Calculated properties

compound  symmetry  system  theory  remark  result  observed
Mo4STe7  No. 156  -  r2SCAN+rVV10  -  mean atomic volume 24.6 Å^3/atom  -
O6PbSn2Sr  No. 146  -1.6% uniaxial strain along [0001]  SevenNet-0 (machine-learned potential)  -  mean atomic volume 15.5 Å^3/atom  -
LaO2Sc  No. 166  -  SevenNet-l3i5 (machine-learned potential)  -  mean atomic volume 19.8 Å^3/atom  -
GeO4Ti  No. 119  -3.6% biaxial strain in the (110) plane  SG4  -  frequency of the lowest Γ-point optical mode (negative values denote imaginary frequencies) 168.4 cm-1; mean electronic dielectric constant ε∞ 5.294; directionally averaged long-wavelength refractive index 2.301  -
Ni3Sn  No. 194  -  WC  -  density of states N(E) averaged over approximately EF ± 0.2 eV 0.605 states/eV per atom  -
CuIn2AsSe2  I-4m2  -1.5% biaxial strain in the (001) plane  BEEF-vdW  -  E(ε) − E(0) 2.392 meV per atom; half-trace of the in-plane stress tensor (compression negative) -0.920 GPa  -
Cl6Rb3Y  No. 148  on the lattice of Rb3YBr6  r2SCAN meta-GGA  without LO-TO splitting  highest optical phonon frequency at Γ 240 cm-1  -
BrINbO  No. 1  -  r2SCAN+D3(BJ)-ATM  -  mean atomic volume 25.8 Å^3/atom  -
N2Pt  No. 205  -1.5% uniaxial strain along [001]  r2SCAN meta-GGA  -  frequency of the lowest Γ-point optical mode (negative values denote imaginary frequencies) 181.8 cm-1; mean electronic dielectric constant ε∞ 17.26; directionally averaged long-wavelength refractive index 4.154  -
Sc2Se3  R-3c  -  DFT-LDA  -  mean atomic volume 22.8 Å^3/atom  -
zinc-blende CdS  F-43m  +4.5% shear strain between [001] and [110]  SCAN+rVV10  -  E(ε) − E(0) 4.360 meV per atom; shearing stress (τ) 1.114 GPa  -
SSe2Te3Zn6  No. 1  -  r2SCAN meta-GGA  -  hole effective mass (harmonic mean over directions) 0.271 m₀; arithmetic mean of the Voigt and Reuss shear moduli 28.14 GPa; Hill-averaged Young's modulus 72.67 GPa; highest zone-center phonon frequency of the computed cell 280.7 cm-1; mixing enthalpy with respect to Cc Zn3SeTe2 and Cc Zn3SeS2 20.00 meV per atom; Hill-averaged Poisson ratio 0.291  -
Mg2Se5TeZn4  No. 156  -  r2SCAN meta-GGA  -  hole effective mass (harmonic mean over directions) 0.341 m₀  -
CoHfPdSi2  No. 119  -  HSE06 hybrid DFT  -  density of states N(E) averaged over approximately EF ± 0.2 eV 0.432 states/eV per atom  -
AuCu  P-6m2  -  AM05  -  mean atomic volume 14.5 Å^3/atom  AuCu (P4/mmm): volume = 14.39 Å³/atom (diffraction)
BaSb2Sr2  No. 164  -  GGA-PBEsol  -  average electron effective mass 0.39 m₀  -
Ti2Sn3S7Se3  P3m1  +0.75% uniaxial strain along [11-20]  PET-OMAD-S+D3(BJ) (machine-learned potential)  doubtful; without LO-TO splitting  highest optical phonon frequency at Γ 366 cm-1  -
Mg6La4AgAu  Fmm2  -  BEEF-vdW  -  mean atomic volume 27.5 Å^3/atom  -
Ge2Pt  No. 58  -  r2SCAN+rVV10  -  mean atomic volume 17.5 Å^3/atom  volume = 17.39 Å³/atom (diffraction)
CoFePt4Ta2  No. 65  -  GGA-PBEsol  -  calculated energy band gap 0.00 eV  -
CdHgSTe  No. 25  -  GAM  without LO-TO splitting  highest optical phonon frequency at Γ 226 cm-1  -
HfN3NbZr  No. 186  -  GGA-PBEsol  -  bulk modulus B0 292 GPa  -
Cu3In2Ni  No. 164  +2.4% biaxial strain in the (10-10) plane, other dimensions held  MACE-MPA-0 (machine-learned potential)  -  E(ε) − E(0) 12.22 meV per atom; half-trace of the in-plane stress tensor (compression negative) 5.107 GPa  -
CoIn4NiY2  No. 38  -  GGA-PBEsol  -  bulk modulus B0 92 GPa  -